With mTASK, we obtain for K₆S₂Se (I4/mmm) (remark: doubtful) a mean electron mass of 0.98 m_e.
With GGA-PBEsol, we obtain for zinc-blende CdTe (F-43m) (remark: without LO-TO splitting) a top optical phonon of 141 cm-1. Experimentally, CdTe (F-43m) has a highest zone-centre phonon of 141 cm⁻¹ (Raman scattering).
Calculations on RuGa2 (Fddd) with r²SCAN yield a volume of 14 Å³/atom.
Calculations on cesium tetrafluoroaluminate (CsAlF₄) (P4/mmm) (same cell size and shape as RbAlF₄) with HSE yield a calculated band gap of 9.7 eV.
With GGA-PBEsol, we obtain for Sc4NSe3 (Cmmm) an energy of formation of -1.7 eV/atom.
With HSE, we obtain for chromium disilicide (CrSi₂) (Fddd) a calculated smallest direct gap of 1.094 eV. Measurements on CrSi2 (P6222) find a smallest direct gap of 0.67 eV (optical absorption).
With EV93, we obtain for rubidium hydrogen selenide (RbHSe) (P2₁/m) a mean electron mass of 0.42 m_e.
Calculations on MgGa₂GeN₄ (Pm) with SevenNet-0 (machine-learned potential) (remark: without LO-TO splitting) yield a top optical phonon of 767 cm-1.